compound	space group	system	theory	remark	theoretical min. direct gap [eV]	measured
ditantalum pentoxide	Cmmm	under an applied pressure of 3 GPa	r²SCAN	-	3.309	Ta2O5 (Amm2) at ambient pressure: band gap 4.0 eV (powder, diffuse reflectance)
Cs₂SrCdCl₆	Fm3̄m	-	PBEsol+D3	-	3.865	-
SrLiBi	P6̄m2	-	WC	-	0.379	-
Al₂AsSb	P3m1	+1% isotropic strain within the (0001) plane	PBE0	-	1.481	-
GaBP₂	P4̄m2	uniaxial [001] strain of +1%	HSE	-	1.554	-
RbNaAg₂Se₂	P3̄m1	at the lattice parameters of KNaAg₂Se₂	M05-2X	-	3.599	-
CrNiO3	R-3	-	HSE	doubtful	2.135	-
In₄AsP₃	Cm	-	HSE12s	-	1.194	-
Ga₃Al₃P₄As₂	Pmm2	-	HSE	-	2.081	-
In₄AlGaP₄Sb₂	P1	at the lattice parameters of In₄AlGaAs₄Sb₂	r²SCAN	-	0.190	-
LiClF2	C2/m	-	WC	-	1.909	-
SrMoO4	R-3m	-	r²SCAN	-	1.853	-